DFT results

PNbS4 (space group I-4, tetragonal), (100) surface, 8.4 Å thick film by r²SCAN (remark: doubtful: the cells may differ in a second way, such as a distortion that only some of them made, so their differences needn't come from the stated change) => electron affinity 5.24 eV
GeSi3 (space group P3m1), Mg substituting for Si (site 5 of 9), 1 in 27 by r²SCAN => lattice constant a 3.906 Å, lattice constant c 19.09 Å, mean distance from the doped site to its 4 nearest neighbours 2.561 Å, change in volume per atom 1.615 %
Ag2CuSn (space group Pmn21), (100) surface, 7.1 Å film by PBEsol (remark: doubtful: it includes the strain energy of another functional's geometry) => surface energy 0.84 J/m²
CeZrO2S2 (space group R3m, rhombohedral), 2D slab, layer count 1 by PBE+D3(BJ) => energy of formation -2.49 eV per atom
lead(II) bromide (space group R-3m, rhombohedral), 2D slab, layer count 1 by PBE => ionization potential 7.19 eV
copper aluminum gallium selenide (Cu2AlGaSe4) (space group I-4, tetragonal) by PBE => energy of mixing from CuAlSe2 and CuGaSe2 in the I-42d structure 1.253 meV/atom
Al4Se3S (space group P3m1, trigonal), Zn_Al center (site 2 of 4), 1-in-16 replacement by r2SCAN+D3(BJ)-ATM => net spin moment of the cell 1 μB, largest spin moment on one atom 0.077 μB
manganese vanadium phosphide (MnVP2) (space group Pmn2_1, orthorhombic), (010) surface, 5.3 Å thick film by MACE-MPA-0 (machine-learned potential) => surface energy 2.02 J/m²
cobalt nickel silicide (CoNiSi4) (space group P4/mmm, tetragonal), neutral V_Si center, 24 atoms/cell by PBEsol => mean outward shift of the defect site's first shell of neighbours -0.007 Å, largest shift of a host atom 0.047 Å
BiSbTe3, 2D slab by HSE06@PBE => calculated band gap 1.19 eV
rhombohedral tungsten disulfide, 2D slab, 3-layer-thick film by rev-vdW-DF2 => calculated band gap 1.22 eV [experiment: WS2 (R3m): optical gap 1.95 eV (film, 1 layer, 295 K, micro-photoluminescence peak)]
Sc2TiSiO7 (space group Cm, monoclinic), (010) surface, 13.0 Å thick film by PBEsol => electron affinity 2.50 eV
calcium bromide, neutral V_Br center in a sheet, 36-atom simulation cell, Br-rich chemical potentials by r²SCAN => defect formation energy 4.46 eV
MoWO6 (space group P4mm) by HSE06@PBE => calculated widest gap near the Fermi level 1.775 eV, calculated gap between filled and empty levels 1.775 eV
Lu-Zr-Pt-Au compound LuZrPt2Au2 (space group Cm, monoclinic) by PBE => density 15.34 g/cm³, mean distance to the nearest neighbour 2.844 Å, lattice constant a 9.544 Å, lattice constant b 3.582 Å, lattice constant c 7.170 Å, β of the conventional cell 111.9 °
zirconium titanium niobium nitride (ZrTiNbN3) (space group Imm2, orthorhombic), neutral V_Zr center, 30-atom cell, μi = μi(pure element) by PET-OMat-S (machine-learned potential) => defect formation energy 2.33 eV